First-principles data

Si2 V1 (I4/mmm, No. 139); DFT (LDA); volume 12.3 Å³/atom; vs experimental value: Si2 V1 (P6422): volume = 12.82 Å³/atom (diffraction)
GdLaPd4 (F-43m), +1% biaxial strain in the (001) plane; DFT-PBEsol; volume 19.0 Å³/atom
Mn2NiAu (P4/mmm); rSCAN; density of states within about 0.2 eV of the Fermi level 0.493 states/eV per atom; mean Fermi velocity 5.694 10⁵ m/s; spin polarisation near the Fermi level -39.57 %; largest spin moment on one atom 3.996 μB
SnSiO4 (Cmmm), +3% biaxial strain in the (001) plane; PBE+D3; energy relative to the unstrained cell 19.59 meV/atom; mean in-plane stress, positive in tension 9.599 GPa
Cd1 Se1 Te1 Zn1 (Pmm2, No. 25); Stillinger-Weber (force field); volume 28.0 Å³/atom
C3 Ge1 Si3 Sn1 (R3m, No. 160); GFN1-xTB (tight binding); density of states within about 0.2 eV of the Fermi level 0.113 states/eV per atom
C9 Si3 Sn4 (P3m1, No. 156), biaxial ε_∥ = +0.8%, (0001) plane; BLYP; calculated band gap 0.00 eV
Co1 Mn1 Ni6 (P4/mmm, No. 123); DFT-PBE; formation energy -0.05 eV/atom
In5PAs4 (I-4), -1% biaxial strain in the (001) plane; DFT-PBEsol (remark: without LO-TO splitting); highest zone-center phonon frequency 308 cm-1
Al3 C5 Ti3 (P63/mmc, No. 194); SCAN; density of states within about 0.4 eV of the Fermi level 0.121 states/eV per atom
GeSi3O8 (Cmmm), -1.5% uniaxial strain along [010]; rigid-ion Morse (force field); energy relative to the unstrained cell 2.745 meV/atom; uniaxial stress, positive in tension -6.934 GPa
Heusler LaAg2In, biaxial ε_∥ = +0.75%, (110) plane; DFT-PBE; density 8.128 g/cm³; mean distance to the nearest neighbour 3.124 Å; shortest distance from La to its first shell of neighbours 3.144 Å; longest distance from La to its first shell of neighbours 3.150 Å; strain normal to the (110) plane -0.814 %
HfO2 (P42/nmc), -1.5% biaxial strain in the (001) plane, other dimensions held; DFT-PBE; mean electron effective mass 0.89 m_e
Co3 Ta1 (R-3m, No. 166), uniaxially strained by +4.5% along [0001]; DFT-PBE; volume 12.3 Å³/atom; vs experimental value: unstrained Co3 Ta1 (R-3m): volume = 12.21 Å³/atom (diffraction)
TiSiO4 (C2); MACE-MPA-0 (machine-learned potential); lowest optical phonon at the zone centre (negative if imaginary) 32.67 cm⁻¹
WMo3S3Te5 (Pm), at 1 GPa; DFT (LDA); hole mass (harmonic mean over directions) 2.003 m_e
Ni1 Pd1 (R-3m, No. 166); revTPSS; density of states within about 0.2 eV of the Fermi level 1.303 states/eV per atom; mean Fermi velocity 3.154 10⁵ m/s; spin polarisation near the Fermi level -73.40 %; largest spin moment on one atom 0.808 μB
cubic perovskite CsCdF3; DFT-PBE (remark: doubtful); hole mass (harmonic mean over directions) 1.041 m_e
CdTi2SnO6 (R3); DFT (LDA) (remark: doubtful: it includes the strain energy of another functional's geometry); formation energy -2.50 eV/atom
S2 W1 (P63/mmc, No. 194); GFN1-xTB (tight binding); elastic constant C13 15.20 GPa; elastic constant C33 81.91 GPa; elastic constant C44 12.41 GPa; Poisson's ratio (Hill average) 0.256
Ir1 Mo4 Nb2 Pt1 (Pm, No. 6), uniaxially strained by +1.6% along [010]; DFT (r2SCAN); volume 16.1 Å³/atom
EuZnSn (Immm); MACE-MPA-0 (machine-learned potential); volume 25.9 Å³/atom
O2 Sn1 (P3221, No. 154); AM05; shear modulus (Hill average) 5.27 GPa; Young's modulus (Hill average) 13.95 GPa; elastic constant C11 15.55 GPa; elastic constant C12 10.08 GPa; elastic constant C13 7.95 GPa; vs experimental value: O2 Sn1 (P42/mnm): shear modulus = 101.7 GPa, Young's modulus = 263 GPa (298 K)
W4CoP (P4/mcc); MS2 (remark: doubtful: it includes the strain energy of another functional's geometry); formation energy -0.08 eV/atom
cubic perovskite RbPbCl3 (Pm-3m, No. 221); GW (G0W0 from PBE); calculated band gap 3.38 eV
Pb7 S1 Se3 Te3 (Cm, No. 8); mBJ; calculated band gap 1.02 eV
Au1 Pd2 (Immm, No. 71), sheared by +2.25% between the [100] and [010] axes; PET-MAD-S 1.6 (machine-learned potential); lowest optical phonon at the zone centre (negative if imaginary) 102.7 cm⁻¹
C1 N2 Nb3 (C2/m, No. 12); DFT (LDA); density of states within about 0.4 eV of the Fermi level 0.429 states/eV per atom
Bi1 Cd3 O8 (R-3m, No. 166); MACE-MPA-0 (machine-learned potential); volume 18.8 Å³/atom
Fe2 Pd1 Ru1 (P4/mmm, No. 123); DFT-PBEsol (remark: not the ground state); density 10.16 g/cm³; mean distance to the nearest neighbour 2.547 Å; lattice constant a 2.972 Å; lattice constant c 5.905 Å; mean distance from the Pd site to its 14 nearest neighbours 2.764 Å
NbZrTi2O8 (P-4m2); DFT-PBEsol; lattice constant a 3.467 Å; lattice constant c 10.20 Å; density 5.522 g/cm³; mean distance to the nearest neighbour 1.971 Å
Se (P3121); DFT (LDA); volume 23.0 Å³/atom; vs experimental value: volume = 27.26 Å³/atom (diffraction)